| crystal | space group | case | theory | remark | result | observed |
|---|---|---|---|---|---|---|
| triclinic AlAu7Ba4F32 | P1, no. 1 | - | DFT (r2SCAN) | - | mean atomic volume 16 Å³/atom | - |
| Hf3BN2 | Immm | dilute Tc solute | DFT (r2SCAN) | - | ΔH_sol(Tc) 2.64 eV; Tc solution enthalpy at saturation 3.41 eV; Tc solute misfit volume ΔV -3.8 Å^3 | - |
| Cu2ZnSiS4 | Pc | - | the study of doping limits (r2SCAN, against HSE06's band edges) | - | upper limit of the Fermi level under n-type doping, measured down from the CBM 1.67 eV; lowest Fermi level attainable by p-type doping, referenced to the VBM 0.31 eV | - |
| Ba2SrTeO6 | Fm-3m | - | derived from HSE06, and from the study of self-trapping (r2SCAN, with the carrier's self-interaction removed), with any spin-orbit correction | - | computed band gap (including any spin-orbit correction) minus the self-trapped electron level depth 3.01 eV | - |
| orthorhombic Au10CaZn2 | Fmmm, no. 69 | - | DFT (r2SCAN) | - | G 18 GPa; E 53 GPa | - |
| orthorhombic CuRbSe3Zr | Cmcm, no. 63 | - | r2SCAN+rVV10 | - | calculated density 5.28 g/cm3; ΔE vs. competing phases -67 meV atom⁻¹; cohesive energy 4.49 eV per atom | - |
| triclinic Ba7IrO36Ti20 | P1, no. 1 | - | r2SCAN+U | the magnetic order is undecided | net magnetic moment μ 0.0 Bohr magnetons per atom | - |
| monoclinic Au9Hf | C2/m, no. 12 | - | DFT (r2SCAN) | - | G 29 GPa; E 82 GPa | - |
| tetragonal BaLi2Sb2 | I4/mmm, no. 139 | (1 0 3) surface plane | r2SCAN+rVV10 | - | vacuum work function 3.7 eV | - |
| orthorhombic Br2Ca3Ge | Immm, no. 71 | - | an optimally tuned hybrid (PBE-based, with a spin-orbit correction) | - | computed Eg^dir − Eg (optimally tuned hybrid) 0.00 eV | - |
| cubic MnN | F-43m, no. 216 | (3 3 1) surface plane | DFT (r2SCAN) | - | surface energy γ 1.3 J/m² | - |
| monoclinic AgNaSb2 | P2_1/m, no. 11 | - | r2SCAN+rVV10 | - | E_f -0.2 eV per atom | - |
| monoclinic AsSb31Si16Zn16 | C2, no. 5 | (2 1 0) surface plane | DFT (r2SCAN) | may be polar | surface energy γ 0.7 J/m² | - |
| hexagonal Hf2NZn | P6_3/mmc, no. 194 | - | DFT (r2SCAN) | - | net magnetic moment μ 0.0 Bohr magnetons per atom | - |
| tetragonal Li4O5Ta | I4/m, no. 87 | - | DFT (PBEsol) | - | B0 94 GPa | - |
| rhombohedral Co15Ti2Y2 | R-3m, no. 166 | (01-12) surface plane | DFT (r2SCAN) | - | surface energy γ 2.1 J/m² | - |
| monoclinic AsNb2Ni | P2_1/m, no. 11 | - | DFT (r2SCAN) | - | calculated density 8.63 g/cm3; ΔE vs. competing phases 5 meV atom⁻¹; cohesive energy 5.64 eV per atom; DOS at the Fermi level 0.58 per eV per atom | - |
| orthorhombic LiPdZn4 | Cmcm, no. 63 | - | r2SCAN+rVV10 | - | E_f -0.3 eV per atom | - |
| hexagonal InTe | P6_3/mmc, no. 194 | - | HSE06+D3 | - | mean atomic volume 34 Å³/atom | InTe (Fm-3m): volume 29.22 Å³/atom (diffraction) |
| orthorhombic MgO5V2 | Cmcm, no. 63 | (0 2 3) surface plane | DFT (r2SCAN) | - | ΔE_ads(CO) with the XC functional of this run -0.88 eV | - |
| monoclinic CuF4Na2 | P2_1/c, no. 14 | (1 0 -2) surface plane | DFT (r2SCAN) | - | E_vac − E_VBM 5.3 eV | - |
| rhombohedral N2V3 | R-3c, no. 167 | (11-23) surface plane | DFT (r2SCAN) | - | surface energy γ 2.2 J/m² | - |
| AgSn2P | R-3m | (21-34) surface | DFT (r2SCAN) | - | vacuum work function 4.3 eV | - |
| monoclinic LaSc3Se6 | P2_1/m, no. 11 | - | hybrid DFT (HSE06) | - | mean atomic volume 24 Å³/atom | - |